How well do first-principles methods describe CrSO4·3H2O (Cc)?

Volume
- lab: 9.34 Å³/atom (diffraction)
- calculated, r2SCAN+U: 9.28 Å³/atom